Simulation summary

Pd$_4$Ga$_3$Si in R3 by PBE => lattice constant a 7.041 Å, lattice constant c 8.408 Å, density 9.149 g/cm³, mean distance to the nearest neighbour 2.515 Å
Sc2In3AlN6 in Fmmm, Fmmm order with 67% unlike pairs by RPBE (remark: doubtful) => hole mass (harmonic mean over directions) 0.613 m_e
Sn3Ge5 in P3m1, +1.5% uniaxial strain along [11-20] by MACE-MPA-0 (machine-learned potential) => energy relative to the unstrained cell 1.097 meV/atom, uniaxial stress, positive in tension 0.835 GPa
LiNbO2S in Cc, +2.25% biaxial strain in the (001) plane, other dimensions held by HSE06@PBE => computed smallest direct gap 1.979 eV
ordered Sn$_{0.5}$Ge$_{0.5}$S$_{0.5}$Se$_{1.5}$ in P3m1 by r²SCAN+D3(BJ) => hole mass (harmonic mean over directions) 0.457 m_e
potassium niobate in Pm-3m, (001) biaxial strain, ε = +2% by mBJ => computed smallest direct gap 2.844 eV
ditungsten carbide in Pbcn, -1.6% strain applied along the [001] axis by PBEsol => lattice constant a 4.749 Å, lattice constant b 6.057 Å, lattice constant c 5.100 Å, density 17.19 g/cm³, mean distance to the nearest neighbour 2.084 Å, shortest distance from C to its first shell of neighbours 2.084 Å [experiment: W2C (Pbcn): a = 4.719, b = 6.017, c = 5.181 Å (single crystal, single-crystal X-ray diffraction, on the paper's own axes); unstrained W2C (hexagonal): density = 17.34 g/cm³ (theoretical)]
GeSi3 in Fmm2, -0.5% uniaxial strain along [001] by PBEsol => lowest optical phonon at the zone centre (negative if imaginary) 112.8 cm⁻¹
bismuth tellurochloride in P6$_3$mc, -0.75% strain applied along the [0001] axis by r²SCAN+D3(BJ) => electron effective mass 0.22 m_e [experiment: BiTeCl (P63mc): electron mass = 0.2 m_e (doped, in the basal plane, Shubnikov-de Haas oscillations)]
VCoSi in Pnma, (001) biaxial strain, ε = -1.5% by PBEsol => energy relative to the unstrained cell 6.740 meV/atom, mean in-plane stress, positive in tension -6.312 GPa
Ta$_3$TiC$_4$ in Pmmm, +3% strain applied along the [010] axis by LDA => energy relative to the unstrained cell 20.52 meV/atom, uniaxial stress, positive in tension 19.84 GPa
NbZrN$_2$ in P4/mmm by r²SCAN (remark: without LO-TO splitting) => highest zone-center phonon 517 cm-1
SrPbTi$_2$O$_6$ in P4/mmm, (001) biaxial strain, ε = +1.5% by PBE => computed smallest direct gap 1.996 eV
NbRh in P4/mmm by PBEsol (remark: doubtful: it includes the strain energy of another functional's geometry) => formation energy -0.4 eV/atom
ordered CdS$_{0.8}$Se$_{0.2}$ in Cm, (010) biaxial strain, ε = +2% by PBE0@PBE => computed band gap 2.3 eV
GeSi2N4 in Pm, -0.8% biaxial strain in the (100) plane by GFN1-xTB (tight binding) => hole mass (harmonic mean over directions) 2.024 m_e, energy relative to the unstrained cell 1.399 meV/atom, mean in-plane stress, positive in tension -2.397 GPa
zinc silicon phosphide in I-42d, fixed ZnGeP$_2$ cell by CHGNet 0.3.0 (machine-learned potential) => bulk modulus 38 GPa [experiment: unstrained ZnSiP2 (I-42d): bulk modulus = 97.5 GPa (powder)]
rock-salt ZrN in Fm-3m by AM05 (remark: without LO-TO splitting) => highest zone-center phonon 498 cm-1
NbWSe$_4$ in P-6m2 by PBE+D3(BJ) => lowest optical phonon at the zone centre (negative if imaginary) 25.30 cm⁻¹
SiO2 in I4/mcm by PBE+D3(BJ) => static dielectric constant 4 [experiment: SiO2 (amorphous, silica glass): static permittivity = 3.8 (298 K)]
MnFeAs in P4/nmm, (001) biaxial strain, ε = +1% by PBEsol => strain normal to the (001) plane -0.657 %
silver cobalt oxide in R-3m, fixed NaCoO$_2$ cell by PBE => computed smallest direct gap 0.376 eV
Mg3Pd3As4 in P-43m by PBEsol => density 5.511 g/cm³, mean distance to the nearest neighbour 2.545 Å, lattice constant a 5.930 Å, mean distance from the Pd site to its 4 nearest neighbours 2.449 Å
GaAlO3 in Pm-3m by revTPSS => density of states within about 0.2 eV of the Fermi level 0.424 states/eV per atom